Simulation summary

Compound  Symmetry  Case  experiment  Method  Remark  Result
Cd3Se3O10  P2_1, #4  -  -  DFT-PBEsol  -  minimum first-shell distance around O 1.655 Å; longest O bond length in the first coordination shell 1.760 Å
WS3  P4/ncc, #130  -  -  DFT (LDA)  -  calculated minimum direct energy gap 0.824 eV
ZrSi2O6  C222, #21  -  -  DFT-r2SCAN  -  enthalpy of formation -3.1 eV/atom
GeSb2Se2Te2  -  ultrathin sheet  -  DFT-PBE  -  cell parameter a 4.130 Å; average nearest-neighbor distance 2.876 Å; thickness t measured between outermost atomic centres 10.84 Å
SnO2  P4_2/mnm, #136  same cell size and shape as WO2  unstrained SnO2 (P42/mnm): band gap = 3.6 eV (bulk)  DFT-PBEsol  -  calculated minimum direct energy gap 1.693 eV
Ba2CsAsBr2  P-6m2, #187  -  -  DFT-PBEsol  -  bulk elastic modulus 23 GPa
PbSc2MgO6  Imm2, #44  -  -  SevenNet-l3i5+D3(BJ) (machine-learned potential)  -  atomic volume 12 A^3/atom
Ga4Al4N7As  Pm  at 3 GPa  -  PBE+D3  -  average DOS within approximately ±0.4 eV of the Fermi level 0.054 states/eV per atom
MoW3S8  -  ultrathin sheet, uniaxial ΔL/L0 = +1% along the in-plane direction orthogonal to a shortest lattice vector  -  DFT-PBEsol  -  E_strained − E_unstrained 1.148 meV per atom; 2D uniaxial stress σ (positive in tension) 1.402 N/m
TiMgGeO5  Amm2, #38  +2.4% equibiaxial strain in (010)  -  r2SCAN+rVV10  doubtful  hole effective mass (harmonic mean over directions) 2.434 mₑ
HfZr2S6  -  sheet, +1.5% uniaxial strain in its plane, at right angles to a shortest lattice vector  -  DFT-PBEsol  -  in-plane transverse strain -0.260 %
Ni2IrSi6  P-3m1, #164  -  -  PET-OMat-S (machine-learned potential)  -  atomic volume 14 A^3/atom
TiHfPb2O6  Pmm2, #25  -  -  PBEsol+U  doubtful  hole effective mass (harmonic mean over directions) 0.506 mₑ
NiCrAs  P-62m, #189  -  ordered moment = 1.25 μB (powder, for Cr, neutron diffraction)  DFT-PBE  -  average DOS within approximately ±0.2 eV of the Fermi level 0.531 states/eV per atom; degree of spin polarisation around EF 49.87 %; maximum spin magnetic moment on a single atom 2.585 μB
MoMn4Fe18B6  F-43m  -  -  DFT-PBE  -  enthalpy of formation -0.2 eV/atom
Ga3BAs4  P-43m, #215  -  -  RPBE  -  Poisson's ratio νH in the Hill approximation 0.210; theoretical Vickers hardness (Hv, empirical model) 7.267 GPa; polycrystalline longitudinal sound velocity 5.119 km/s; speed of sound (shear waves, polycrystal) 3.101 km/s; elastic Debye temperature θD 366.6 K